First-principles data

monoclinic GeSiO4 (Cm, #8), biaxially strained by -1% in the (100) plane / GGA-PBEsol / effective mass of electrons: 0.65 m₀
V2SeS (P-6m2) / r2SCAN+D3(BJ)-ATM / electronic density of states near the Fermi level (within about 0.2 eV): 0.869 states/eV per atom / average vF: 3.013 10⁵ m/s
tetragonal MnFePd6 (P4/mmm, #123), at the lattice parameters of MnFeNi6 / WC / electronic density of states near the Fermi level (within about 0.2 eV): 0.749 states/eV per atom / spin polarisation of the electronic states near the Fermi level: -5.18 % / largest local spin magnetic moment μ_spin: 3.185 μ_B
tetragonal TiWO5 (I4mm, #107), external pressure of 6 GPa / GGA-PBE / calculated Eg: 0.83 eV
tetragonal Hf2Ag (I4/mmm, #139), external pressure of 3 GPa / GGA-PBEsol / wavenumber of the lowest-lying optical phonon at the Brillouin zone centre (negative if imaginary): 114.8 cm⁻¹
cubic LiAg2Al (Fm-3m, #225) / GGA-PBEsol / K0: 86 GPa
tetragonal CdCoO2 (P-4m2, #115) / GGA-PBE (remark: not the ground state; without LO-TO splitting) / ω_max(Γ): 433 cm⁻¹
hexagonal cadmium sulphide (CdS) (P6_3mc, #186), external pressure of 1.5 GPa / LDA / volume: 23.2 Å³/atom [lab value: CdS (F-43m) at ambient pressure: volume 24.81 Å³/atom (diffraction)]
tetragonal MnFe6Pt (P4/mmm, #123) / MACE-MPA-0 (machine-learned potential) / volume: 12.1 Å³/atom
wurtzite indium antimonide (P6_3mc, #186), biaxially strained by -0.5% in the (11-20) plane / revPBE+D3(BJ) / volume: 34.6 Å³/atom [lab value: unstrained InSb (F-43m): volume 34.12 Å³/atom (diffraction)]
rhombohedral Mg5Zn2O7 (R-3m, #166) / rigid-ion Morse (force field) / shear modulus (VRH average): 104.0 GPa / aggregate Young's modulus Y (VRH): 260.3 GPa / stiffness matrix element C11: 315.8 GPa / stiffness matrix element C12: 106.1 GPa / stiffness matrix element C13: 100.8 GPa / stiffness matrix element C33: 321.2 GPa
SrY2SnO6 (R32) / PW91 / effective mass of electrons: 0.43 m₀
trigonal TaWS2Se2 (P3m1, #156), uniaxially strained by +1.5% along [11-20] / optB88-vdW / electronic density of states near the Fermi level (within about 0.2 eV): 0.435 states/eV per atom
trigonal MgZn3O4 (P3m1, #156) / PBE0@PBE / calculated Eg^dir: 3.730 eV [lab value: MgZn3O4 (alloy, P63mc): band gap 3.83 eV (film, optical absorption)]
rhombohedral scandium aluminate (ScAlO3) (R3c, #161), (0001) in-plane biaxial strain of +3%, no out-of-plane cell relaxation / GGA-PBE (remark: doubtful) / effective mass of electrons: 3.59 m₀
ferberite (FeWO4) (P2/c), spins ferromagnetic / GGA-PBEsol / unit-cell parameter a: 4.646 Å / cell parameter along the b axis: 5.659 Å / c: 4.930 Å / density ρ: 7.780 g/cc / average distance from each atom to its closest neighbor: 1.896 Å / conventional unit cell angle β: 90.42 degrees [lab value: FeWO4 (P2/c): a = 4.742, b = 5.716, c = 4.971 Å (single crystal, 300 K, single-crystal XRD, on the paper's own axes); FeWO4 (ferberite, P2/c): density 7.51 g/cm³ (298 K)]
monoclinic BaSc2ZrS4 (C2/m, #12), biaxially strained by +0.75% in the (001) plane / GGA-PBE / volume: 22.6 Å³/atom
tetragonal TlAlTe2 (I4/mcm, #140) / LDA (remark: without LO-TO splitting) / ω_max(Γ): 336 cm⁻¹
monoclinic TiVGeSi3 (C2, #5) / GGA-PBE / E_form: -0.42 eV per atom
W2MoGe3Si3 (I4mm), +2% biaxial strain in the (001) plane / GGA-PBEsol / strain-induced change in total energy: 15.39 meV per atom / average in-plane stress (σxx + σyy)/2 (tensile > 0): 8.653 GPa
thortveitite-type magnesium pyroarsenate, uniaxially strained by +0.8% along [100] / r²SCAN / calculated Eg^dir: 3.901 eV
GeSnO4 (F-43m) / SevenNet-l3i5 (machine-learned potential) / volume: 25.2 Å³/atom
In3AlGa2N6 (P31m) / LDA / harmonic mean of the directional hole effective masses: 0.263 m₀
hexagonal nickel arsenide (NiAs) (P6_3/mmc, #194), initial structure: wurtzite / revPBE / volume: 17.7 Å³/atom [lab value: NiAs (Cmc21): volume 14.27 Å³/atom (diffraction)]